Task: estimate the HSE result for MgBe5S2Te4 (P3m1).
Answer: volume 21.1 Å³ per atom

Q: What does r²SCAN+D3(BJ) give for CdI2-type silicon(IV) sulfide (-0.5% strain applied along the [11-20] axis)?
A: The mean transverse strain is 0.089 %.

Task: estimate the LMBJ result for In2STe2 (Imm2).
Answer: calculated smallest direct gap 1.807 eV

Q: What does HSE give for Rh2BaAs2 (I4/mmm) (in the BaRh2P2 lattice)?
A: The density of states within about 0.2 eV of the Fermi level is 0.384 states/eV per atom.

Task: estimate the LDA result for CuNiSr2Sb2 (P-6m2).
Answer: density of states within about 0.2 eV of the Fermi level 0.615 states/eV per atom

Task: estimate the r²SCAN result for MoNb2O8 (Cm).
Answer: formation energy -2.57 eV per atom

Task: estimate the SevenNet-l3i5 (machine-learned potential) result for GaRhCo5Mo (Pmmm).
Answer: formation energy -0.12 eV per atom

Q: What does GGA-PBEsol give for SnAg2Au2Sb (R3m)?
A: The resistivity times mean free path, ρλ (in the basal plane) is 13.80 10⁻¹⁶ Ω m², the resistivity times mean free path, ρλ (along c) is 14.36 10⁻¹⁶ Ω m², the Poisson's ratio (Hill average) is 0.456, the longitudinal speed of sound in a polycrystal is 3.034 km/s, the transverse speed of sound in a polycrystal is 0.866 km/s and the elastic Debye temperature is 104.8 K.

Q: What does LDA+U give for Cs2PuCl6 (cesium hexachloroplutonate(IV)) (P-3m1) (under biaxial strain of +0.8% in the (11-20) plane)?
A: The magnetic moment is 0.44 μB per atom.

Q: What does GGA-PBEsol give for Lu2BaO4 (Fd-3m)?
A: The lowest optical phonon at the zone centre (negative if imaginary) is 82.73 cm⁻¹, the mean electronic relative permittivity is 4.141, the mean lattice thermal conductivity at 300 K is 7.634 W/(m K), the mean lattice thermal conductivity at 300 K with a single isotope of each element is 7.642 W/(m K), the long-wavelength refractive index (mean over directions) is 2.035 and the birefringence (extraordinary less ordinary index) is 0.000.

Q: What does LAK give for cubic cesium cadmium trichloride?
A: The volume is 29.7 Å³ per atom.
In experiments on it, the volume is 28.12 Å³/atom (diffraction).

Q: What does HISS+SOC give for BiYK2S4 (P2/m)?
A: The volume is 26.4 Å³ per atom.

Task: estimate the PET-OMAD-S (machine-learned potential) result for B27 hafnium monoboride.
Answer: volume 12.7 Å³ per atom

Q: What does r²SCAN give for CoMnCrSi (F-43m) (remark: doubtful: the run may have ended in a false, metastable or unconverged electronic or spin state)?
A: The magnetic moment is 2.00 μB per atom.

Q: What does HSE give for BaAuGa2Al (I-4m2)?
A: The formation energy is -0.49 eV per atom.

Q: What does GGA-PBEsol give for GaNaTe2 (I-42d)?
A: The volume is 33.0 Å³ per atom.

Q: What does r²SCAN give for La3YO8 (Cm)?
A: The formation energy is -3.15 eV per atom.

Task: estimate the r²SCAN result for AlGaZn2Ca (Imm2).
Answer: density 4.719 g/cm³, mean distance to the nearest neighbour 2.649 Å, lattice constant a 4.089 Å, lattice constant b 4.101 Å, lattice constant c 11.23 Å and mean distance from the Ca site to its 16 nearest neighbours 3.312 Å

Task: estimate the r²SCAN+D4 result for MgCa2O3 (Immm) (remark: without LO-TO splitting).
Answer: highest zone-center phonon 483 cm⁻¹

Task: estimate the GGA-PBEsol result for ordered BaYAgSTe1.5Se0.5 (Cm).
Answer: hole mass (harmonic mean over directions) 0.308 m_e, shear modulus (Hill average) 28.77 GPa, Young's modulus (Hill average) 72.17 GPa, highest zone-centre vibration of the computed cell 247.8 cm⁻¹, energy of mixing from BaYAgSSe2 and BaYAgSTe2 in the Cmcm structure 3.811 meV/atom and Poisson's ratio (Hill average) 0.254

Task: estimate the r²SCAN+rVV10 result for Al3PtNb2 (Cmmm) (under biaxial strain of -1% in the (001) plane).
Answer: density of states within about 0.2 eV of the Fermi level 0.284 states/eV per atom

Task: estimate the MACE-MPA-0 (machine-learned potential) result for AuPdTi2La (I4mm) (in the LaTi2PdRh lattice) (remark: without LO-TO splitting).
Answer: highest zone-center phonon 224 cm⁻¹

Q: What does r²SCAN give for V2HfS4 (Imma)?
A: The calculated band gap is 0.23 eV.

Task: estimate the r²SCAN result for ordered In0.25Ga0.25Al0.5P (P-4m2).
Answer: elastic Debye temperature 440.5 K

Q: What does r²SCAN give for Ba2AlTaO6 (barium aluminum tantalate) (Fm-3m)?
A: The lowest optical phonon at the zone centre (negative if imaginary) is 140.8 cm⁻¹, the mean lattice thermal conductivity at 300 K is 8.727 W/(m K) and the mean lattice thermal conductivity at 300 K with a single isotope of each element is 8.766 W/(m K).

Q: What does HSE give for C15 Cr2Nb (+1.2% strain applied along the [110] axis) (remark: doubtful: this method may have relaxed the cell to another structure than the given one)?
A: The lowest optical phonon at the zone centre (negative if imaginary) is 188.6 cm⁻¹.

Task: estimate the r²SCAN result for BiSr2Cl (R-3m).
Answer: formation energy -1.69 eV per atom

Task: estimate the AM05 result for InLi2 (I4/mmm) (in the Mg2In lattice).
Answer: density of states within about 0.2 eV of the Fermi level 0.354 states/eV per atom

Task: estimate the MACE-MPA-0 (machine-learned potential) result for Nb3Ni2 (I4/mmm) (remark: without LO-TO splitting).
Answer: highest zone-center phonon 212 cm⁻¹

Q: What does r²SCAN+rVV10 give for AlZn3Ca (I4mm) (in the SrZn3Al lattice)?
A: The density of states within about 0.2 eV of the Fermi level is 0.406 states/eV per atom.

Q: What does HSE give for ordered SrS0.2Se0.8 (I4/mmm) (at 1 gigapascals)?
A: The calculated smallest direct gap is 3.128 eV.

Q: What does LDA give for HfTiFe4 (F-43m) (remark: doubtful)?
A: The density of states within about 0.2 eV of the Fermi level is 1.102 states/eV per atom, the spin polarisation near the Fermi level is -9.11 % and the largest spin moment on one atom is 1.691 μB.